First-principles data

We ran r²SCAN on orthorhombic MoAlO₄ in Cmmm and found that its energy of formation is -2.56 eV per atom.
We ran WC on hexagonal YSH in P6₃/mmc and found that its energy of formation is -1.75 eV per atom.
When ZnHfO3 in R3c (+1.5% uniaxial strain along [1-100], other dimensions held) is calculated with GGA-PBEsol, the energy relative to the unstrained cell is 2.393 meV/atom and the uniaxial stress, positive in tension is 4.408 GPa.
When monoclinic CaBi₂S₃O in Cm is calculated with DD-r2SCANH, the calculated band gap is 2.09 eV.
We ran HSE on rhombohedral MoGeO₂ in R3̄m (remark: without LO-TO splitting) and found that its top optical phonon is 609 cm⁻¹.
When monoclinic NaSr₂LaS₄ in P2/m is calculated with r²SCAN, the hole mass (harmonic mean over directions) is 0.925 m_e.
When tetragonal ScIn₄N₅ in I4̄m2 is calculated with PET-OMat-S+D3(BJ) (machine-learned potential), the elastic constant C44 is 70.35 GPa, the Poisson's ratio (Hill average) is 0.326, the longitudinal speed of sound in a polycrystal is 5.657 km/s, the transverse speed of sound in a polycrystal is 2.874 km/s and the elastic Debye temperature is 384.9 K.
When orthorhombic In₂Al₂N₃P in Pmm2 is calculated with GGA-PBEsol, the calculated band gap is 0.00 eV.
When trigonal Sc₃Sb₂S in P3̄m1 is calculated with GGA-PBEsol, the resistivity times mean free path, ρλ (in the basal plane) is 18.59 10⁻¹⁶ Ω m², the resistivity times mean free path, ρλ (along c) is 49.68 10⁻¹⁶ Ω m², the Poisson's ratio (Hill average) is 0.262, the longitudinal speed of sound in a polycrystal is 5.221 km/s, the transverse speed of sound in a polycrystal is 2.963 km/s and the elastic Debye temperature is 351.3 K.
We ran HSE on tetragonal RbScO₂ in I4̄2d and found that its calculated smallest direct gap is 4.989 eV.
We ran GGA-PBEsol on monoclinic Rb₃Ag₂AuCl₆ in C2/m and found that its volume is 41.7 Å³ per atom.
We ran r²SCAN on CrVO4-type aluminum orthophosphate and found that its volume is 9.7 Å³ per atom. In the lab, AlPO4 (P3121) shows a volume of 12.86 Å³/atom (diffraction).
We ran r2SCAN+SOC on Y2N in R-3m (on the lattice of In2N) and found that its density of states within about 0.2 eV of the Fermi level is 0.809 states/eV per atom.
When monoclinic Sc₂Te₂Se in Cc ([010]–[001] shear strain: +1.5%) is calculated with HSE, the lowest optical phonon at the zone centre (negative if imaginary) is 59.76 cm⁻¹.
When In4AlP4Sb in Imm2 (+1.5% uniaxial strain along [010]) is calculated with GGA-PBEsol, the energy relative to the unstrained cell is 1.502 meV/atom and the uniaxial stress, positive in tension is 1.233 GPa.
When In3AlSbPAs2 in Cm is calculated with LDA (remark: without LO-TO splitting), the top optical phonon is 368 cm⁻¹.
When InGa6Sb5As2 in R3m is calculated with PET-MAD-S 1.6 (machine-learned potential), the energy of formation is -0.28 eV per atom.
We ran HSEsol on triclinic CoSnCl₄F₂ in P1̄ and found that its net moment is 0.38 μB per atom.
We ran r2SCAN-L on VNb2TaC4 in Pmmm and found that its energy of formation is -0.61 eV per atom.
We ran GGA-PBEsol on trigonal In₃TePS in P3m1 and found that its energy of formation is -0.27 eV per atom.
When rhombohedral NbBSe in R3̄m is calculated with rVV10, the volume is 15.5 Å³ per atom.
We ran r²SCAN on hexagonal ScZrNi₄Ga₂ in P6̄m2 and found that its density of states within about 0.2 eV of the Fermi level is 0.676 states/eV per atom.
We ran MS2 on trigonal Ge₂Si in P3̄m1 and found that its volume is 21.8 Å³ per atom.
We ran LDA on NiC2N2SeS in Cm (-1.5% uniaxial strain along [010]) and found that its largest spin moment on one atom is 1.232 μB.